First-principles data

DFT (PBE) predicts that C14 Laves phase Fe2Nb [P63/mmc, hexagonal] (biaxially strained by +2% in the (0001) plane, cell otherwise fixed) has a magnetization M of 0.89 μB per atom.

PW91 gives Ni2BaSb2O8 [R3, rhombohedral] a magnetization M of 0.00 μB per atom.

optB88-vdW gives D022 Pt3V a magnetization M of 0.15 μB per atom. When it is measured, the saturation moment per atom is 0.025 μB (4.2 K, high-field magnetization to 150 kOe).

PW91 gives Ni2Pd [C2/c, monoclinic] (ε_biax = +1.6% in the (010) plane) a magnetization M of 0.55 μB per atom.

DFT (PBE) predicts that Sr2TiMoS6 [I4/m] has a magnetization M of 0.10 μB per atom.

LAK predicts that MnAuK2F6 [Fm-3m, cubic] has a magnetization M of 0.40 μB per atom.

PBE+U predicts that Mn2SeSO8 [Amm2] (+2% biaxial strain in the (001) plane, other dimensions held) has a magnetization M of 0.83 μB per atom.

DFT-LDA predicts that CrSBr (chromium sulfide bromide) [Pmmn, orthorhombic] (under 6 GPa) has a magnetization M of 1.00 μB per atom. Measurements on CrSBr (orthorhombic layered van der Waals, Pmmn) at ambient pressure find a saturation moment per atom of 0.9167 μB (single crystal, in a saturating field, magnetization).

DFT (PBEsol) gives a nanosheet of CrPS4 (chromium thiophosphate) a magnetization M of 0.50 μB per atom.

DFT (PBE) predicts that ScYCe2O6 [P3m1, trigonal] (under 6 GPa) has a magnetization M of 0.20 μB per atom.

PBE+U gives Co3ScLi4O8 [R-3m, rhombohedral] a magnetization M of 0.00 μB per atom.

PBE+U gives NiBa3O4F [I4/mcm, tetragonal] a magnetization M of 0.00 μB per atom.

DFT (PBEsol) gives Fe4GdMg [F-43m, cubic] (remark: not the ground state) a magnetization M of 2.40 μB per atom.

PBE+U gives CoEuO2 [Pbam, orthorhombic] a magnetization M of 0.00 μB per atom.

DFT (PBEsol) predicts that Fe (iron) [Fm-3m, cubic] (remark: doubtful) has a magnetization M of 0.42 μB per atom. As measured, Fe (Im-3m) has a saturation moment per atom of 2.2 μB (bulk).

DFT (PBEsol) predicts that BiFeSrPbO6 [F-43m, cubic] (under 4 GPa) has a magnetization M of 0.29 μB per atom.

DFT (r2SCAN) gives Fe3InO6 [C2/m, monoclinic] a magnetization M of 0.00 μB per atom.

PBE+D3(BJ) predicts that VWS4 [P-3m1, trigonal] (biaxially strained by +2% in the (0001) plane, cell otherwise fixed) has a magnetization M of 0.13 μB per atom.

mBJ predicts that Mn2ZrTiO6 [R3] (+3.6% biaxial strain in the (0001) plane, other dimensions held) (remark: not the ground state) has a magnetization M of 1.00 μB per atom.

HSEsol gives NiLiP2O7 [C2, monoclinic] (biaxially strained by +1.6% in the (100) plane, cell otherwise fixed) a magnetization M of 0.09 μB per atom.

DFT (PBEsol) predicts that Ni6CoMn [R-3m, rhombohedral] (under 8 GPa) has a magnetization M of 0.95 μB per atom.

DFT (r2SCAN) gives KMn2F6 [Imma] a magnetization M of 1.00 μB per atom.

PW91 predicts that EuCdZnP2 [P3m1] (+3% biaxial strain in the (11-20) plane, other dimensions held) has a magnetization M of 1.40 μB per atom.

WC predicts that D023 Pd3Mn has a magnetization M of 1.16 μB per atom.

PW91 gives Al4CuMgO8 [F-43m, cubic] a magnetization M of 0.07 μB per atom.

DFT (PBE) predicts that CaMnSSe [Cm] (-1.6% uniaxial strain along [100]) has a magnetization M of 0.00 μB per atom.

DFT (PBE) gives Mn5NiSnGe [Amm2] (-0.5% uniaxial strain along [001]) a magnetization M of 1.11 μB per atom.

DFT (PBE) predicts that PtCrK4F12 [R-3m, rhombohedral] (ε_biax = +0.5% in the (0001) plane) has a magnetization M of 0.11 μB per atom.

DFT (PBEsol) gives cubic perovskite rubidium manganese fluoride (ε_biax = -1% in the (001) plane) a magnetization M of 0.00 μB per atom.

DFT (PBE) predicts that FeCsS2 [Immm, orthorhombic] (remark: doubtful: it relaxed to a cell whose proportions differ from the given one's by over 8%) has a magnetization M of 0.00 μB per atom.

DFT-LDA gives TiMnO2Br2 [Pmm2, orthorhombic] (+2% [100] uniaxial strain) a magnetization M of 0.83 μB per atom.

LAK gives MnTiSr2O6 [P4/mmm, tetragonal] (-1% [100] uniaxial strain) (remark: not the ground state) a magnetization M of 0.30 μB per atom.